Simulation summary

[DFT (r2SCAN)] hexagonal diplatinum silicide (No. 194): V/N = 15.0 Å3/atom; vs measured: Pt2Si (I4/mmm): volume = 15.49 Å³/atom (diffraction)
[PET-OMat-S (machine-learned potential)] monoclinic Ni5Ge (No. 12): V/N = 11.1 Å3/atom